Computed values

Si5C3Ge2 (space group Cm), +3.6% uniaxial strain along [001], other dimensions held / DFT-PBEsol / average nearest-neighbor distance ⟨d_NN⟩: 2.022 Å / d_min(C–first shell): 1.863 Å / distance from C to its farthest first-shell neighbor: 1.960 Å
ordered Ga0.25Al0.75N (space group Cm, monoclinic), Cm ordered phase, 46% dissimilar pairs / DFT-PBEsol / theoretical band-gap energy: 3.46 eV [experiment: Ga0.25Al0.75N (alloy, wurtzite, P63mc): band gap 5.25 eV (film, 300 K, deep-UV photoluminescence)]
BaSrCl4 (space group P4/mmm) / DFT (LDA) / ΔH_f: -3.05 eV/atom
Al6P5As (space group Pmm2, orthorhombic) / DFT (LDA) / hole effective mass (harmonic mean over directions): 0.423 m₀
ordered Ga0.5Al0.5As0.5Sb0.5 (space group P3m1, trigonal) / DFT-PBE / atomic volume: 26.7 Å3/atom
rutile (TiO2), at a pressure of 7.5 GPa / DFT (LDA) / theoretical band-gap energy: 1.80 eV [experiment: TiO2 (rutile, P42/mnm) at ambient pressure: band gap 3.0 eV (bulk)]
ordered Hf0.5Zr0.5NbO4 (space group P2/m, monoclinic), -0.8% uniaxial strain parallel to [001] / DFT-PBE / total energy per atom referenced to zero strain: 0.359 meV per atom / longitudinal stress in uniaxial tension (+) or compression (−): -1.193 GPa
HfGeO4 (space group C2/m, monoclinic) / DFT-PBEsol / static ε_r: 14.8
CuCdZn2O4 (space group Pm) / MACE-MPA-0 (machine-learned potential) (remark: without LO-TO splitting) / maximum zone-center phonon frequency (no LO-TO splitting): 513 cm^-1
InI, 2D sheet, uniaxial strain ε_yy = +0.5%, y in-plane and ⊥ shortest lattice vector / DFT (LDA) / valence band maximum below the vacuum level: 4.80 eV
PtPdSi2 (space group Pmc21, orthorhombic), (010) in-plane biaxial strain of +3.6% / DFT-PBEsol / atomic volume: 15.2 Å3/atom
K8SeS3 (space group Pm-3m) / PET-OMat-S (machine-learned potential) / aggregate compressional wave velocity V_P: 3.837 km/s / transverse sound velocity v_t of the polycrystalline aggregate: 2.119 km/s / θ_D from the mean sound velocity: 213.4 K